Calculated properties

We ran RPBE on a neutral Sb vacancy (next to 4 In) in In2GaSb3 in P3m1 (24-atom cell, from the pure elements) (remark: doubtful: it includes the strain energy of another functional's geometry) and found that its defect formation energy is 1.24 eV.
When tetragonal bismuth oxyiodide in P4/nmm is calculated with rev-vdW-DF2, the lattice constant a is 4.014 Å, the lattice constant c is 9.212 Å, the density is 7.873 g/cm³, the mean distance to the nearest neighbour is 2.699 Å and the mean spacing of the layers is 9.212 Å. Measurements on it find a = 3.994, c = 9.149 Å (PbFCl type, 298 K) and a density of 7.922 g/cm³ (tetragonal, 298 K).
When neutral F_i in AgHF2 (silver bifluoride) in R-3m (52-atom supercell) is calculated with PBE0, the net spin moment of the cell is 1 μB and the largest spin moment on one atom is 0.112 μB.
When the (001) surface of rock-salt PbTe in Fm-3m (6.4 Å film) is calculated with PBEsol, the mean distance to the nearest neighbour is 2.991 Å, the distance between the film's outermost nuclei is 3.310 Å and the shortest distance between two atoms is 2.991 Å.
We ran HSE06@PBE on chalcopyrite MgSiAs2 in I-42d and found that its calculated band gap is 1.80 eV. Measurements on it find an optical gap of 1.83 eV (at an unstated temperature).
We ran r2SCAN on Ge_Ga in Heusler LiIrGa2 (1/16 substitution) and found that its density of states within about 0.4 eV of the Fermi level is 0.365 states/eV per atom.
We ran SCAN on the (010) face of ordered Hf0.5Zr0.5O2 in Pc (15.1 Å thick film) (remark: doubtful: it includes the strain energy of another functional's geometry) and found that its surface energy is 2.08 J/m2.
When half-Heusler HfPdSn in F-43m is calculated with PBE, the calculated widest gap near the Fermi level is 0.390 eV and the calculated gap between filled and empty levels is 0.390 eV.